Calculated properties

tetragonal Ba2SnTiO6 (space group P4/mmm), under 6 GPa by rigid-ion Morse (force field) => volume 13 A^3/atom
hexagonal LiCoO2 (space group P6_3mc) by DFT (PBE) => energy per atom referenced to the R-3m structure 17.66 meV per atom
RuWN2 (space group R-3m), on the lattice of TiWN2 by r2SCAN meta-GGA => calculated bandgap 0.0 eV
cubic Ca3BaO (space group Pm-3m) by MACE-MPA-0 (machine-learned potential) => enthalpy of formation -0.9 eV/atom
fcc Er, -1.6% [001] uniaxial strain by MACE-MPA-0 (machine-learned potential) => volume 31 A^3/atom [experiment: unstrained Er (P63/mmc): volume 30.64 Å³/atom (diffraction)]
monoclinic MnBr2 (space group C2/m), under 3 GPa by r2SCAN meta-GGA => highest spin moment of any atom 4.471 Bohr magnetons [experiment: MnBr2 (CdI2 type, P-3m1) at ambient pressure: ordered moment 5 μB (for Mn)]
trigonal MgCdHgSe3 (space group P3m1) by r2SCAN meta-GGA => hole effective mass mh* harmonically averaged over directions 0.198 m_e, Voigt–Reuss–Hill shear modulus 15.30 GPa, Hill-averaged Young's modulus 41.66 GPa, C11 76.27 GPa, C12 40.34 GPa
SrSc2PbO6 (space group P4/mmm), at 2 GPa by r2SCAN meta-GGA => volume 14 A^3/atom